Computed values

* La1 Na1 Te2 [R-3m]: r2SCAN+D4 lowest zone-center optical phonon frequency (negative if imaginary) 88.78 cm⁻¹, average high-frequency dielectric constant 6.362, zero-frequency electronic refractive index (directional average) 2.522, extraordinary minus ordinary refractive index -0.283
* Bi1 In1 O2 [P6<sub>3</sub>/mmc], (11-20) plane strained biaxially by -2.4%: DFT (PBEsol) lowest zone-center optical phonon frequency (negative if imaginary) 29.08 cm⁻¹
* CdZn3O4 [R-3m]: DFT (PBEsol) bulk modulus B<sub>0</sub> 175 GPa
* CuAu-ordered copper gallium diselenide: GW (G₀W₀@r2SCAN) calculated lowest direct band-gap energy E<sub>dir</sub> 0.507 eV [lab value: CuGaSe2 (chalcopyrite, I-42d): band gap = 1.68 eV (300 K)]
* Ge1 Mo2 [I4/mcm]: hybrid DFT (HSE06) cell volume per atom 15.1 Å^3/atom
* Al1 Ir1 Y1 [P-62m]: HSEsol electronic DOS in a window of about ±0.2 eV centered on the Fermi energy 0.514 states/eV per atom
* Au2 Cu1 Y1 [P4/mmm]: DFT (PBEsol) calculated energy gap 0.00 eV
* Br1 Cs2 Hf1 I5 [I4mm]: DD-r2SCANH+SOC calculated energy gap 3.95 eV
* 2H-SiC [P63mc], +2.4% biaxial strain in the (11-20) plane: DFT (r2SCAN) lowest zone-center optical phonon frequency (negative if imaginary) 268.5 cm⁻¹, average high-frequency dielectric constant 6.728, zero-frequency electronic refractive index (directional average) 2.594 [lab value: unstrained SiC (2H, P63mc): refractive index = 2.6686 (at 500 nm); unstrained SiC (P63mc): electronic permittivity = 6.84 (along c, long-wavelength limit of Cauchy fit to measured indices)]
* MgY3O [Pmmm]: rMS-RPBEl cell volume per atom 23.8 Å^3/atom
* Al3 Cu1 Zn2 [P-3m1]: MACE-MPA-0 (machine-learned potential) formation enthalpy 0.08 eV per atom
* Al3 B1 P1 Sb3 [R3m]: r2SCAN+SOC electronic DOS in a window of about ±0.2 eV centered on the Fermi energy 0.078 states/eV per atom